First-principles data

HSE06 hybrid DFT run on BiOS (space group No. 139), (100) surface plane, 3.9 Å thick finished: calculated band gap E_g = 2.55 eV
HSE06 hybrid DFT run on BNbPt (space group No. 63), neutral boron vacancy, pure-element reservoirs, 30-atom supercell (remark: doubtful: it includes the strain energy of another functional's geometry) finished: formation enthalpy = 2.79 eV
r2SCAN meta-GGA run on CsKMgTe2 (space group No. 12) finished: bulk elastic modulus = 13 GPa
rigid-ion Morse (force field) run on barium titanate (BaTiO3) (space group No. 11), (001) surface plane, 18.9 Å thick finished: surface energy = 0.44 J/m^2
DFT (PBEsol) run on dicopper tin trisulfide (Cu2SnS3) (space group No. 36), (100) surface plane, 17.0 Å thick finished: E_vac − E_VBM = 4.84 eV [experiment: Cu2SnS3 (Cc): ionisation energy 5.18 eV (powder, photoemission yield spectroscopy)]
DFT (PBEsol) run on CrLaS3 (space group No. 62), (001) surface plane, 19.4 Å thick finished: surface energy = 0.87 J/m^2
DFT-LDA run on CuZn2Al (space group Pmmn), (100) surface, 8.6 Å film (remark: doubtful) finished: D(E) averaged from about 0.2 eV below to about 0.2 eV above E_F = 0.270 states/eV per atom
HISS+SOC run on Cl4CsH2Rb (space group No. 97), (100) surface plane, 7.2 Å thick finished: calculated E_g (direct) = 7.025 eV
DFT-LDA run on As2O8ScY (space group No. 119), neutral hydrogen interstitial, 36-atom host supercell finished: calculated maximum bandgap in the neighbourhood of the Fermi energy = 2.023 eV, calculated gap between the highest occupied and lowest unoccupied levels = 0.251 eV
sX-LDA run on CsSSnTe2 (space group No. 2) finished: calculated maximum bandgap in the neighbourhood of the Fermi energy = 1.100 eV, calculated gap between the highest occupied and lowest unoccupied levels = 1.100 eV
SevenNet-l3i5 (machine-learned potential) run on AuIn2SnBi (space group P3m1) finished: volume per atom = 28.2 Å³/atom
r²SCAN+D3(BJ) run on digallium pentatelluride (Ga2Te5) (space group No. 12) finished: bulk elastic modulus = 20 GPa
r2SCAN meta-GGA run on AuCdSn (space group No. 216) finished: volume per atom = 23.5 Å³/atom
HSE12s run on Zr6MnIn2 (space group P-62m), neutral In-on-Zr antisite (14-fold site), 27-atom cell finished: D(E) averaged from about 0.4 eV below to about 0.4 eV above E_F = 0.840 states/eV per atom
r2SCAN meta-GGA run on AlCr5V6 (space group No. 71), iron substitutional on vanadium (next to 2 Al, 6 Cr and 6 V), Fe doping level: 8.33% finished: D(E) averaged from about 0.4 eV below to about 0.4 eV above E_F = 0.780 states/eV per atom
r2SCAN meta-GGA run on InPd4Pt2 (space group No. 12) finished: D(E) averaged from about 0.2 eV below to about 0.2 eV above E_F = 0.868 states/eV per atom